Simulation summary

## Pt-Cu compound Pt2Cu3 (P-3m1)
r2SCAN meta-GGA results
bulk modulus K: 163 GPa

## cubic ZnS, +1% biaxial strain in the (001) plane
DFT (PBEsol) results
cell volume per atom: 19 A^3/atom
measured: unstrained ZnS (F-43m): volume 19.84 Å³/atom (diffraction)

## NbMoN2 (niobium molybdenum nitride) (P6_3/mmc)
RPBE results
electronic DOS in a window of about ±0.2 eV centered on the Fermi energy: 0.300 states/eV per atom

## cubic ReO3, -2% biaxial strain in the (111) plane
AM05 results
remark: doubtful
electronic DOS in a window of about ±0.2 eV centered on the Fermi energy: 0.209 states/eV per atom

## InGaN2 (indium gallium nitride) (P3m1)
DFT (PBEsol) results
effective mass of electrons: 0.05 mₑ

## Cs3KH4 (Pm-3m)
PET-OMAD-S (machine-learned potential) results
cell volume per atom: 29 A^3/atom

## SrSi (strontium silicide) (Cmcm)
DFT (PBEsol) results
density ρ: 3.585 g/cc
mean NN distance: 2.844 angstrom
a: 4.746 angstrom
unit-cell parameter b: 11.28 angstrom
c: 4.005 angstrom
mean bond length between the Si site and its 2 nearest neighbours: 2.467 angstrom
measured: density 3.49 g/cm³ (X-ray), a = 4.83, b = 11.33, c = 4.04 Å (diffraction, on the paper's own axes)

## AlB2N2P (I-4m2)
WC results
theoretical minimum direct band gap: 1.139 eV

## Cs2SnI6 (Fm-3m)
PET-MAD-S 1.6 (machine-learned potential) results
isotropic shear modulus μ (Hill approximation): 4.47 GPa
VRH-averaged elastic modulus E: 11.69 GPa
C11: 12.63 GPa
C12: 8.73 GPa
C44: 7.72 GPa
Poisson's ratio νH in the Hill approximation: 0.306

## HfNiGe (hafnium nickel germanide) (F-43m)
DFT (PBEsol) results
theoretical minimum direct band gap: 1.200 eV

## AlB2N3 (I-4m2), +1% biaxial strain in the (100) plane, other dimensions held
DFT (PBEsol) results
mean NN distance: 1.655 angstrom
shortest B–neighbor distance in the first coordination shell: 1.612 angstrom
distance from boron to the furthest atom in its first coordination sphere: 1.633 angstrom

## rock-salt LiBr (Fm-3m), at 15 GPa
PET-OMAD-S (machine-learned potential) results
longitudinal acoustic velocity (polycrystalline average): 4.909 km s⁻¹
aggregate shear-wave velocity VS: 2.596 km s⁻¹
elastic-constant Debye temperature TD: 350.1 K
measured: LiBr (Fm-3m) at ambient pressure: longitudinal speed of sound 3.621 km/s (isotropic speed), transverse speed of sound 2.072 km/s (isotropic speed); LiBr (NaCl structure, Fm-3m) at ambient pressure: Debye temperature 249 K (298 K, from elastic constants)

## CSi3 (P3m1)
DFT (PBEsol) results
density ρ: 2.755 g/cc
mean NN distance: 2.020 angstrom
a: 3.371 angstrom
c: 5.897 angstrom
mean bond length between the C site and its 4 nearest neighbours: 1.991 angstrom

## Ni-Cu-Al compound NiCuAl (Imm2)
DFT (PBEsol) results
formation energy from the elements: -0.4 eV atom⁻¹

## MgHgS2 (magnesium mercury sulfide) (P-4m2), -1% biaxial strain in the (001) plane
DFT (PBEsol) results
lattice strain perpendicular to the (001) planes: 1.591 %

## zinc-blende HgSe, at 2 GPa
r2SCAN meta-GGA results
a: 6.118 angstrom
density ρ: 8.109 g/cc
mean NN distance: 2.649 angstrom
shortest Hg–neighbor distance in the first coordination shell: 2.649 angstrom
distance from mercury to the furthest atom in its first coordination sphere: 2.649 angstrom
volume change: -3.590 %
measured: HgSe (F-43m) at ambient pressure: a = 6.085 Å; HgSe (tiemannite, F-43m) at ambient pressure: density 8.239 g/cm³ (X-ray)

## hcp Zn (P63/mmc)
r2SCAN meta-GGA results
room-temperature resistivity: 6 micro-ohm cm
measured: resistivity 5.92 μΩ cm (hexagonal, 298 K)

## A15 Nb3Sn (Pm-3n)
DFT (PBEsol) results
electronic DOS in a window of about ±0.2 eV centered on the Fermi energy: 1.448 states/eV per atom

## Nb-Re compound NbRe2 (I4/mmm)
rev-vdW-DF2 results
formation energy from the elements: 0.0 eV atom⁻¹

## K4H3F (Pm-3m)
DFT (PBEsol) results
orientationally averaged effective hole mass (harmonic average): 1.114 mₑ
isotropic shear modulus μ (Hill approximation): 13.08 GPa
VRH-averaged elastic modulus E: 31.94 GPa
highest phonon frequency at q = 0 for the cell used in the calculation: 669.6 cm^-1
ΔH_mix relative to KF (Fm-3m) and KH (Fm-3m): 6.544 meV per atom
Poisson's ratio νH in the Hill approximation: 0.221

## HfTaNbN3 (hafnium tantalum niobium nitride) (I4mm)
PET-MAD-S 1.6 (machine-learned potential) results
isotropic shear modulus μ (Hill approximation): 123.0 GPa
VRH-averaged elastic modulus E: 316.8 GPa
C11: 429.4 GPa
C12: 255.5 GPa
C13: 115.2 GPa
C33: 426.3 GPa

## Ir-Cu-Al compound IrCuAl4 (I422)
RPBE results
theoretical E_gap: 0.0 eV

## V2TaNbC4 (vanadium tantalum niobium carbide) (P4/mmm)
MACE-MPA-0 (machine-learned potential) results
C44: 144.3 GPa
Poisson's ratio νH in the Hill approximation: 0.258
longitudinal acoustic velocity (polycrystalline average): 8.083 km s⁻¹
aggregate shear-wave velocity VS: 4.615 km s⁻¹
elastic-constant Debye temperature TD: 703.0 K

## NaSnAs (sodium tin arsenide) (P6_3mc)
DFT (PBEsol) results
remark: without LO-TO splitting
maximum zone-center phonon frequency (no LO-TO splitting): 221 cm^-1